1. GaAlPAs (space group P3m1), +1.5% biaxial strain in the (0001) plane: PET-MAD-S 1.6 (machine-learned potential) volume 22 Å³ per atom
2. HfAc2N2O2 (space group I4/mmm): mBEEF volume 16 Å³ per atom
3. MnPt2 (space group I41/amd): DFT (PBEsol) formation energy -0.3 eV per atom
4. HgAg2SiOTe3 (space group Cm): mBJ mean electron effective mass 0.21 electron masses
5. HgCu2GeSeTe3 (space group Cm), +2.4% biaxial strain in the (001) plane: DFT (PBEsol) density of states within about 0.2 eV of the Fermi level 0.083 states/eV per atom, energy relative to the unstrained cell 5.194 meV/atom, mean in-plane stress, positive in tension 1.303 GPa
6. Ti5In4Ga (space group P4/mmm), +3% uniaxial strain along [110], other dimensions held: r2SCAN meta-GGA (remark: doubtful) energy relative to the unstrained cell 7.902 meV/atom
7. RhRbCs3O4 (space group Cm): r2SCAN meta-GGA lattice constant a 10.31 Å, lattice constant b 6.689 Å, lattice constant c 6.575 Å, density 5.049 g/cm³, mean distance to the nearest neighbour 2.364 Å, β of the conventional cell 109.2 °
8. Ag2CoGeSe4 (space group Pmn21): HISS (remark: not the ground state) net magnetic moment 0.4 μB per atom
9. AuSn4Sb (space group R-3m): optB88-vdW calculated band gap 0.0 eV
10. C22H4F8O2 (space group P-1), at 4 GPa: rVV10 (remark: without LO-TO splitting) highest zone-center phonon frequency 3221 cm⁻¹
11. rock-salt YS (space group Fm-3m): AM05 bulk modulus 101 GPa [expt.: bulk modulus = 96.9 GPa (single crystal, sound velocity at 30 MHz)]
12. MnBeO2 (space group I-42d): PBEsol+DMFT (remark: not the ground state) largest lasting moment of a d shell in the paramagnet 4.813 μB, largest instantaneous moment of a d shell 4.832 μB
13. Al2TeSe (space group P6_3mc): r²SCAN+D3(BJ) hole mass (harmonic mean over directions) 0.436 m_e
14. Sn3Cl2Br4 (space group P-3m1): r²SCAN+rVV10 formation energy -1.0 eV per atom
15. C2H9N4O4As (space group Cc): PET-MAD-S 1.6+D3(BJ) (machine-learned potential) lowest optical phonon at the zone centre (negative if imaginary) 33.15 cm⁻¹
16. Nb2BaO6 (space group Pmma), +2.4% biaxial strain in the (001) plane: PET-OMat-S (machine-learned potential) volume 15 Å³ per atom [expt.: unstrained Nb2BaO6 (P21/c): volume = 13.86 Å³/atom (diffraction)]
17. RhVTi (space group P2/c), +3% biaxial strain in the (001) plane, other dimensions held: r2SCAN meta-GGA calculated band gap 0.0 eV
18. C24H15F6O8AsS8 (space group P-1): r²SCAN+rVV10 volume 11 Å³ per atom
19. NbTaAs2 (space group Imm2), -2.4% biaxial strain in the (001) plane: vdW-DF2 lowest optical phonon at the zone centre (negative if imaginary) 118.2 cm⁻¹
20. NiCaF6 (space group R-3), +2.4% biaxial strain in the (11-20) plane: MACE-MPA-0 (machine-learned potential) volume 15 Å³ per atom
21. alpha-CV2: MS-B86bl density of states within about 0.4 eV of the Fermi level 0.603 states/eV per atom
22. EuMg2Au2 (space group I4/mmm): PBEsol+U+SOC net magnetic moment 1.4 μB per atom
23. Mn2RuGa (space group P4/mmm): PBEsol+SOC density of states within about 0.4 eV of the Fermi level 0.726 states/eV per atom, largest spin moment on one atom 3.077 μB, largest orbital moment on one atom, in size 0.021 μB
24. Sn3Ag2 (space group P6_3/mmc): DFT (PBEsol) (remark: without LO-TO splitting) highest zone-center phonon frequency 154 cm⁻¹
25. SnCu2P2 (space group P-3m1): HSE06 hybrid DFT density of states within about 0.2 eV of the Fermi level 0.308 states/eV per atom
26. Al2Li5Ca2 (space group P4/mmm): HSE06 hybrid DFT (remark: doubtful: it includes the strain energy of another functional's geometry) formation energy 0.0 eV per atom
27. Cu2AgO4 (space group Imma): r2SCAN meta-GGA density of states within about 0.4 eV of the Fermi level 0.433 states/eV per atom
28. HP1-SiS2, +1.2% shear strain between [010] and [100]: r²SCAN+D3(BJ) calculated smallest direct gap 3.623 eV
29. Al3Co2 (space group I4/mmm): PET-OMat-S (machine-learned potential) formation energy -0.5 eV per atom
30. Sr3Al (space group P4/mmm): TM volume 41 Å³ per atom
31. Li2IrMg (space group I4/mmm): DFT (PBEsol) lattice constant a 3.825 Å, density 6.588 g/cm³, mean distance to the nearest neighbour 2.705 Å, shortest distance from Ir to another atom 2.705 Å
32. AlInScAg (space group Pmmm), -0.75% uniaxial strain along [010]: r2SCAN meta-GGA volume 19 Å³ per atom